When a sheet of Mo2Se3Te [Cm] (1 layer) is calculated with PBE (remark: doubtful: it includes the strain energy of another functional's geometry), the energy of formation is -0.56 eV per atom.

When a freestanding sheet of ordered Sb2Se1.5Te1.5 [Pm, No. 6] (1 layer) is calculated with PBE+D3(BJ), the energy of formation is -0.10 eV per atom.

We ran MACE-MPA-0 (machine-learned potential) on H-LaBO3 and found that its energy of formation is -3.27 eV per atom.

We ran PET-OMat-S (machine-learned potential) on Nb2W3Mo2 [C2/m, No. 12] and found that its energy of formation is -0.05 eV per atom.

When HgSb2O6 [P-31m, No. 162] is calculated with PBE (remark: doubtful), the energy of formation is -1.15 eV per atom.

We ran PET-OMAD-S (machine-learned potential) on LaSn2 [Cmmm, No. 65] and found that its energy of formation is -0.70 eV per atom.

We ran PBEsol on Cs2TeBrCl5 [I4mm, No. 107] and found that its energy of formation is -1.36 eV per atom.

We ran PBEsol on Ba2ZnO3 [C2/c, No. 15] and found that its energy of formation is -2.33 eV per atom.

When CoNi3Si2 [P21/m] is calculated with PBEsol, the energy of formation is -0.61 eV per atom.

When In3Sn2 [C2/m, No. 12] is calculated with PBE, the energy of formation is 0.02 eV per atom.

When Cs2AgInCl6 double perovskite [Fm-3m, No. 225] is calculated with PBE (remark: doubtful: it includes the strain energy of another functional's geometry), the energy of formation is -1.42 eV per atom.

We ran PBE on ZrSn3O8 [I-42m, No. 121] and found that its energy of formation is -1.94 eV per atom.

We ran PET-OMat-S (machine-learned potential) on CsKAgSbCl6 [F-43m] and found that its energy of formation is -1.43 eV per atom.

We ran PBEsol on Ir2ZnB2 [I4/mmm, No. 139] and found that its energy of formation is -0.32 eV per atom.

We ran r2SCAN on Tl3AsSe3 [R3m, No. 160] and found that its energy of formation is -0.38 eV per atom.

When Sn2GeSi21 [Cmm2] is calculated with PET-MAD-S 1.6 (machine-learned potential), the energy of formation is 0.16 eV per atom.

We ran revTPSS on a freestanding sheet of ordered GeS0.25Te0.625Se0.125 (remark: doubtful: it includes the strain energy of another functional's geometry) and found that its energy of formation is -0.08 eV per atom.

When CoPtSi2 [P2_1, No. 4] is calculated with PBE (remark: doubtful: it includes the strain energy of another functional's geometry), the energy of formation is -0.40 eV per atom.

We ran SevenNet-0 (machine-learned potential) on wurtzite GaP [P6_3mc, No. 186] and found that its energy of formation is -0.42 eV per atom. When GaP (F-43m) is measured, the formation enthalpy is -103 kJ/mol (from red phosphorus, at 298 K, by solution calorimetry in liquid tin).

When Cu2Sb-type MnAlGe is calculated with LDA (remark: doubtful: it includes the strain energy of another functional's geometry), the energy of formation is -0.19 eV per atom.

We ran PBE+D3 on β-Si3N4 (remark: doubtful: it includes the strain energy of another functional's geometry) and found that its energy of formation is -1.17 eV per atom. When it is measured, the formation enthalpy is -828 kJ/mol (powder, 298.15 K, fluorine combustion calorimetry).

When Mo4Cr4CN7 [P3m1] is calculated with rev-vdW-DF2 (remark: doubtful: it includes the strain energy of another functional's geometry), the energy of formation is -0.57 eV per atom.

We ran SevenNet-0 (machine-learned potential) on ReW3S6Se2 [P3m1] (remark: doubtful: it includes the strain energy of another functional's geometry) and found that its energy of formation is -0.66 eV per atom.

We ran rev-vdW-DF2 on zincblende BP [F-43m, No. 216] (remark: doubtful: it includes the strain energy of another functional's geometry) and found that its energy of formation is -0.45 eV per atom. Measurements on it find a formation enthalpy of -27.6 kcal/mol (cubic, 298 K).

We ran MACE-MPA-0 (machine-learned potential) on ordered W0.75Mo0.25Te0.75Se1.25 [Pm, No. 6] (remark: doubtful: it includes the strain energy of another functional's geometry) and found that its energy of formation is -0.35 eV per atom.

We ran PBE+D3(BJ) on a freestanding sheet of WMo2S3Se3 [Cm, No. 8] (1 layer) and found that its energy of formation is -0.72 eV per atom.

We ran PBE on ilmenite-type ZnGeO3 [R-3, No. 148] and found that its energy of formation is -1.54 eV per atom.

We ran r2SCAN on C40 TaSi2 (remark: doubtful: it includes the strain energy of another functional's geometry) and found that its energy of formation is -0.45 eV per atom. Experimentally, it has a formation enthalpy of -28.5 kcal/mol, or -0.412 eV/atom (hexagonal, 298 K).

When a freestanding sheet of BiTeCl [P6_3mc, No. 186] (1 layer) is calculated with PBE+D3(BJ), the energy of formation is -0.54 eV per atom.

We ran PBE+D3(BJ) on beta-GaSe and found that its energy of formation is -0.57 eV per atom. In experiments on GaSe (phase not stated), the formation enthalpy is -38 kcal/mol (298 K).

We ran LDA on ordered CdSnAs1.5P0.5 [C2, No. 5] and found that its energy of formation is -0.08 eV per atom.

When Ta3Mo5 [Im-3m, No. 229] is calculated with r2SCAN+rVV10 (remark: doubtful: it includes the strain energy of another functional's geometry), the energy of formation is -0.14 eV per atom.